Q: What does r²SCAN+rVV10 give for ZrBS in Cmcm?
A: The magnetic moment per atom is 0.00 μ_B/atom.

When KCuSnSe3 (C2/c) is measured, the band gap is 1.04 eV.
Task: estimate the r²SCAN+rVV10 result for KCuSnSe₃ in C2/c.
Answer: theoretical VBM–CBM gap 0.21 eV

Q: What does r²SCAN+rVV10 give for NbReO₆ in P2₁/m?
A: The magnetic moment per atom is 0.00 μ_B/atom.

Q: What does r²SCAN+rVV10 give for Mg₃HfBe₂B₂₆ in C2?
A: The magnetic moment per atom is 0.00 μ_B/atom.

Q: What does DFT (r2SCAN) give for Hf₈In₄N₅ in P-6m2?
A: The ρ is 11.89 g/cm³, the energy above the convex hull of competing phases is 39 meV/atom, the cohesive energy of the solid is 6.19 eV/atom and the electronic density of states at the Fermi level N(EF) is 0.23 per eV per atom.

Task: estimate the DFT (r2SCAN) result for the (111) surface plane of In₄GeS₄ in Pa-3.
Answer: VBM depth below vacuum 5.65 eV

Q: What does r²SCAN+rVV10 give for GeSi7 in Pbam?
A: The formation energy from the elements is 0.05 eV/atom.

Task: estimate the DFT (r2SCAN) result for Ni3Pt5 in P-1 (remark: the magnetic order is undecided).
Answer: site magnetic moment (max.) 1.08 μB, saturation magnetization 0.00 T, absolute spin polarisation at the Fermi level 0.00 % and energy change from FM to the most stable non-FM ordering -2 meV per magnetic atom

When Ga2O3 (C2/m) is measured, the volume is 10.44 Å³/atom (273 K, diffraction).
Q: What does DFT (r2SCAN) give for orthorhombic epsilon-Ga₂O₃?
A: The cell volume per atom is 10.2 Å^3/atom.

Task: estimate the DFT (r2SCAN) result for tetragonal Ba₂GdTaO₆.
Answer: ρ 7.66 g/cm³, energy above the convex hull of competing phases -71 meV/atom and cohesive energy of the solid 6.74 eV/atom

Q: What does r²SCAN+rVV10 give for AgMgBeAlTe4 in Pc?
A: The G-modulus is 19 GPa and the tensile modulus is 51 GPa.

Q: What does HSEsol give for Mg₁₂Zn₁₂In₂Te₁₃Se₁₃ in R3?
A: The cell volume per atom is 27.6 Å^3/atom.

Task: estimate the DFT (r2SCAN) result for the (112) surface plane of ZrMnAl in Cmcm.
Answer: work function Φ 3.60 eV

Task: estimate the DFT (r2SCAN) result for the (001) surface plane of MoSi₂ in Fddd (slab: large).
Answer: energy of carbon adsorption with the regularized-restored SCAN (r²SCAN) functional 1.69 eV, energy of oxygen adsorption with the regularized-restored SCAN (r²SCAN) functional -0.87 eV and r2SCAN-calculated ΔΔE_ads(C − O) 2.56 eV

Task: estimate the DFT (r2SCAN) result for the (301) surface of Nb10ZnAl4 in P42/mnm.
Answer: surface energy γ 2.49 J/m^2

Task: estimate the DFT (r2SCAN) result for In₃TaTe₄ in I-43m.
Answer: G-modulus 6 GPa and tensile modulus 17 GPa

Task: estimate the DFT (r2SCAN) result for BaSrZrTi2O8 in C2.
Answer: formation energy from the elements -3.44 eV/atom

Q: What does DFT (r2SCAN) give for HfGe2N4 in P4122?
A: The magnetic moment per atom is 0.00 μ_B/atom.

Task: estimate the r²SCAN+rVV10 result for CdZn₃Sn₄N₈ in P-4m2.
Answer: magnetic moment per atom 0.00 μ_B/atom

Q: What does hybrid DFT (HSE06) give for Ba₂InAlO₅ in P-6m2?
A: The magnetic moment per atom is 0.00 μ_B/atom.

Task: estimate the hybrid DFT (HSE06) result for MgWMoN₄H₂ in P3m1.
Answer: theoretical lowest direct bandgap 2.28 eV and theoretical E_gap with SO coupling 1.41 eV

Q: What does DFT (r2SCAN) give for the (331) surface plane of MgHfIr₂ in Fm-3m?
A: The surface energy γ is 2.50 J/m^2.

Task: estimate the DD-r²SCANH with spin-orbit coupling result for BaZrSeS2 in P4/mbm.
Answer: theoretical VBM–CBM gap 1.38 eV

Q: What does hybrid DFT (HSE06) give for Ba2Sr3CaSi2O10 in Cmcm?
A: The ρ is 5.02 g/cm³ and the energy above the convex hull of competing phases is 37 meV/atom.

Task: estimate the DFT (r2SCAN) result for the neutral Hf vacancy in Hf₂Sn in Pnma.
Answer: change in net spin moment caused by a single vacancy 0.00 μB

Q: What does DFT (r2SCAN) give for (NH4)2NaAgZn4F12 in Pm?
A: The cell volume per atom is 9.3 Å^3/atom.

Task: estimate the DFT (r2SCAN) result for the (001) surface plane of LaYRh₂ in Amm2.
Answer: surface energy γ 0.88 J/m^2

Q: What does DFT (r2SCAN) give for the (101) surface of HfZr2Ge in P42/n?
A: The surface energy γ is 1.87 J/m^2.

Q: What does DFT (r2SCAN) give for LiTa6Nb12C15S6 in P-31m?
A: The G-modulus is 83 GPa and the tensile modulus is 205 GPa.

Q: What does the RPA on two polymorphs (on r²SCAN's orbitals) give for TaPd₂ in I4/mmm?
A: The RPA energy relative to the other polymorph is 6 meV/atom.

Task: estimate the hybrid DFT (HSE06) result for SrLa₂O₄ in Pnma.
Answer: theoretical lowest direct bandgap 4.75 eV

Task: estimate the HSEsol result for MgAl₆Si₄C₉ in C2/c.
Answer: theoretical lowest direct bandgap 2.07 eV, ρ 3.13 g/cm³ and energy above the convex hull of competing phases 29 meV/atom